Calculations on wurtzite magnesium telluride (P6<sub>3</sub>mc, hexagonal) (-1% biaxial strain in the (0001) plane) with PBE0@PBE yield a theoretical minimum direct band gap of 3.838 eV. Experiment gives unstrained MgTe (β, wurtzite, P63mc) a band gap of 3.49 eV (direct). With PBE+SOC, we obtain for lead metaantimonate (P-31m, trigonal) (+0.5% biaxial strain in the (11-20) plane) a theoretical minimum direct band gap of 2.330 eV. With HSE06 hybrid DFT, we obtain for NaLuTi<sub>2</sub>O<sub>6</sub> (Amm2, orthorhombic) a theoretical minimum direct band gap of 4.499 eV. Calculations on boron nitride (P-6m2, hexagonal) (+3% biaxial strain in the (0001) plane) with GW (G₀W₀@PBE) yield a theoretical minimum direct band gap of 5.775 eV. In the lab, BN (hexagonal (layered), P63/mmc) shows a smallest direct gap of 6.42 eV (film, 300 K, photocurrent excitation spectroscopy). With GW (G₀W₀@LDA), we obtain for wurtzite cadmium sulphide (P6<sub>3</sub>mc, hexagonal) a theoretical minimum direct band gap of 1.987 eV. Experiment gives CdS (P63mc) a band gap of 2.4 eV (bulk). With rev-vdW-DF2, we obtain for arsenic(III) iodide (R-3, rhombohedral) (+1.6% uniaxial strain along [1-100], other dimensions held) a theoretical minimum direct band gap of 1.950 eV. Calculations on ordered BaZr<sub>0.5</sub>Ti<sub>0.5</sub>O<sub>3</sub> (Pmm2, orthorhombic) with HSE06 hybrid DFT yield a theoretical minimum direct band gap of 4.274 eV. With PBE0, we obtain for a sheet of GeBiInTe4 a theoretical minimum direct band gap of 1.695 eV. Calculations on Cd5HgS6 (Cm) with DFT (PBEsol) yield a theoretical minimum direct band gap of 0.666 eV. Calculations on t-selenium (-2% uniaxial strain along [0001]) with HSE06@PBE yield a theoretical minimum direct band gap of 1.332 eV. In the lab, unstrained Se (P3221) shows a smallest direct gap of 1.95 eV (at an unstated temperature). Calculations on ordered SrZr<sub>0.5</sub>Ti<sub>0.5</sub>O<sub>3</sub> (Fm-3m, cubic) (+2% uniaxial strain along [111]) with mBJ yield a theoretical minimum direct band gap of 3.393 eV. Calculations on GaScInN<sub>3</sub> (P3m1, trigonal) with r2SCAN meta-GGA yield a theoretical minimum direct band gap of 2.020 eV. With PBE+D4, we obtain for ordered Mg<sub>0.75</sub>Cd<sub>0.25</sub>F<sub>2</sub> (Cmmm, orthorhombic) (+4.5% uniaxial strain along [100]) a theoretical minimum direct band gap of 5.153 eV. Calculations on lithium tantalate (P4/mbm, tetragonal) with DFT (PBEsol) yield a theoretical minimum direct band gap of 2.721 eV. In experiments on LiTaO3 (R3c), the smallest direct gap is 4.9 eV (298 K). With WC, we obtain for LaTaO4 (Cmmm) a theoretical minimum direct band gap of 2.684 eV. With mBJ, we obtain for BaSnF6 (R-3) (+1.5% biaxial strain in the (0001) plane) a theoretical minimum direct band gap of 7.742 eV. Calculations on ordered GaTe<sub>0.5</sub>Se<sub>0.5</sub> (P-6m2, hexagonal) with DFT-LDA (remark: doubtful: the gap is so narrow that the bands may be crossed or inverted) yield a theoretical minimum direct band gap of 0.052 eV. As measured, GaTe0.5Se0.5 (alloy, monoclinic, C2/m) has a band gap of 1.8 eV (nanostructure, photoluminescence). Calculations on zirconium orthosilicate (P-42<sub>1</sub>m, tetragonal) (at 2.5 GPa) with PBE0@PBE yield a theoretical minimum direct band gap of 5.510 eV. With HSE06 hybrid DFT, we obtain for Si3GeO8 (Cmmm) a theoretical minimum direct band gap of 5.979 eV. Calculations on ScGaTa<sub>2</sub>O<sub>8</sub> (Imm2, orthorhombic) with LAK yield a theoretical minimum direct band gap of 3.143 eV. With LDA+SOC, we obtain for Rb2FBr (P4/mbm) (at 8 GPa) a theoretical minimum direct band gap of 4.182 eV. Calculations on In<sub>2</sub>GeSiO<sub>7</sub> (Cm, monoclinic) (-0.8% biaxial strain in the (100) plane) with HSE06@PBE yield a theoretical minimum direct band gap of 4.316 eV. With DFT (PBE), we obtain for a 2D sheet of antimony(III) telluride (+1.6% uniaxial strain along a shortest lattice vector, other dimensions held) a theoretical minimum direct band gap of 0.811 eV. With GW (G₀W₀@PBE), we obtain for ordered In<sub>0.5</sub>Ga<sub>0.5</sub>P (P3m1, trigonal) a theoretical minimum direct band gap of 1.391 eV. In the lab, In0.5Ga0.5P (alloy, F-43m) shows a band gap of 1.98 eV. With HSE06 hybrid DFT, we obtain for ordered In<sub>0.375</sub>Al<sub>0.625</sub>N (Pm, monoclinic) a theoretical minimum direct band gap of 2.828 eV. With PBE+D3(BJ), we obtain for ordered W<sub>0.5</sub>Mo<sub>0.5</sub>SSe (P3m1, trigonal) a theoretical minimum direct band gap of 0.989 eV. Experimentally, W0.5Mo0.5SSe (alloy, P63/mmc) has an optical gap of 1.74 eV (nanostructure, UV-Vis absorbance). With HSE06@PBE, we obtain for TaNbO<sub>5</sub> (P2/m, monoclinic) (+2.4% biaxial strain in the (001) plane, other dimensions held) a theoretical minimum direct band gap of 4.506 eV. Calculations on BTO (Pm-3m, cubic) (on the lattice of PbTiO3) with GW (G₀W₀@PBE) yield a theoretical minimum direct band gap of 3.284 eV. In the lab, unstrained BaTiO3 (Pm-3m) shows a band gap of 3.41 eV (thermal gap from high-temperature equilibrium conductivity (above 600 C), conductivity minimum vs PO2). With B3PW91, we obtain for TiGeO4 (F-43m) a theoretical minimum direct band gap of 6.423 eV. With PBE0@PBE, we obtain for willemite-II Si3N4 (I-43d) (-1% uniaxial strain along [001]) a theoretical minimum direct band gap of 6.389 eV. In experiments on unstrained Si3N4 (c (cubic), Fd-3m), the band gap is 4.8 eV. With r2SCAN meta-GGA, we obtain for NaNbS<sub>3</sub> (R3c, rhombohedral) a theoretical minimum direct band gap of 1.321 eV. Calculations on K<sub>5</sub>AgSe<sub>3</sub> (P-62m, hexagonal) with HSE06@PBE yield a theoretical minimum direct band gap of 1.978 eV.